Computed values

Crystal & Space group & System & lab value & Functional & Remark & Result \\
\hline
PoBiBr & P3m1 & 2D sheet, 2-layer & - & MS0 & doubtful & valence band maximum below the vacuum level 4.2 eV \\
Mg3Zn4S5Se2 & R3m & - & - & r²SCAN & - & a-axis lattice constant 3.937 Å; c-axis lattice parameter 68.17 Å \\
Ti4MoIr3(100) surface & I4/mmm & thickness t = 10.9 Å & - & PET-OMAD-S (machine-learned potential) & - & surface formation energy 2.4 J m-2 \\
Ca2In3 & Fdd2 & - & - & GGA-PBEsol & - & calculated bandgap 0.0 eV \\
Zr2CoS4(010) surface & Cm & thickness t = 8.9 Å & - & HSE12s & - & magnetic moment 0.2 μB per atom \\
Fe3Co2Ni3 & P4mm & (110) surface, 8.6 Å film & - & GAM & - & magnetic moment 1.8 μB per atom \\
V2AlC MAX phase & P63/mmc & Si substituting for V, 1 in 16 & - & GGA-PBEsol & - & average DOS within approximately ±0.4 eV of the Fermi level 0.533 states/eV per atom \\
BaOsTeO6 & P312 & neutral barium self-interstitial (Ba(i)), periodic cell with 27 atoms & - & HSE & - & calculated energy separation between the highest filled and lowest empty states 0.687 eV; net spin magnetisation per cell 4 μ_B; maximum atom-resolved spin moment 1.532 μ_B \\
Ca2Al2Se5 & P-3m1 & neutral selenium vacancy defect (Vac(Se)) (6-fold site), periodic cell with 36 atoms & - & optB88-vdW & - & net spin magnetisation per cell 0.000 μ_B; maximum atom-resolved spin moment 0.000 μ_B \\
Mg2Cd2PdPtCu6 & R3m & - & - & BEEF-vdW & doubtful: it includes the strain energy of another functional's geometry & formation energy per atom -0.2 eV per atom \\
Ga2Al10SiAs5Sb6 & Cm & pair in the far arrangement & - & LDA & doubtful: it includes the strain energy of another functional's geometry & energy change ΔE on forming the pair from isolated defects 0.142 eV \\
Ca4Cu6AlInSn8 & I-42m & - & - & SG4 & - & formation energy per atom -0.4 eV per atom \\
YLuNBi & P4/nmm & - & - & vdW-DF2 & - & average DOS within approximately ±0.4 eV of the Fermi level 0.120 states/eV per atom \\
La8SiGe5 & I-4 & neutral interstitial nitrogen (N(i)), periodic cell with 28 atoms & - & r²SCAN & doubtful: the average over energy may be far from the value at the Fermi level itself, and can even change the other way & average DOS within approximately ±0.4 eV of the Fermi level 0.496 states/eV per atom \\
Pb3CdSSe3(010) surface & Cm & thickness t = 4.2 Å & - & HSE & - & calculated direct band gap 2.571 eV \\
CoCuSnBi & P3m1 & - & - & EV93 & - & average DOS within approximately ±0.4 eV of the Fermi level 0.637 states/eV per atom \\
L21 TaCo2Al & - & - & ordered moment 0.75 μB (for Co) & r2SCAN+rVV10 & - & average DOS within approximately ±0.4 eV of the Fermi level 0.218 states/eV per atom; degree of spin polarisation around EF 97.48 %; maximum atom-resolved spin moment 1.163 μ_B \\
BaCa2ZnSe4 & Cmcm & neutral selenium vacancy defect (Vac(Se)) (next to 4 Ca), 32-atom simulation cell, with respect to the elemental phases & - & GGA-PBEsol & - & formation enthalpy 4.2 eV \\
In5N2PAs2(100) surface & Imm2 & thickness t = 5.9 Å & - & SevenNet-0 (machine-learned potential) & - & surface formation energy 0.5 J m-2 \\
CaPd4P2 & P4_2/mnm & lanthanum incorporated on the calcium sublattice (La(Ca)), 25% La substitution & - & r²SCAN & - & a-axis lattice constant 7.832 Å; c-axis lattice parameter 3.706 Å; avg. dopant–NN distance (20 neighbors) 3.313 Å; lattice volume change on a per-atom basis 1.127 % \\
HgP2(001) surface & P4_32_12 & thickness t = 4.9 Å & - & HISS & doubtful: it includes the strain energy of another functional's geometry & surface formation energy 0.4 J m-2 \\
CuAu-ordered copper indium sulfide & P-4m2 & titanium incorporated on the indium sublattice (Ti(In)), 1 in every 8 substituted & undoped CuInS2 (phase not stated): band gap 1.55 eV (77 K) & B3LYP & doubtful & calculated largest eigenvalue gap in the neighborhood of the Fermi level 1.593 eV \\
TiMo3C2N2 & P3m1 & B substituting for C (next to 3 Mo and 3 Ti), 1 in 8 & - & GGA-PBEsol & - & substitution energy 0.8 eV \\
Ba2Zn2PBiO & P1 & - & - & r²SCAN & - & directionally averaged hole effective mass (harmonic mean) 0.214 mₑ \\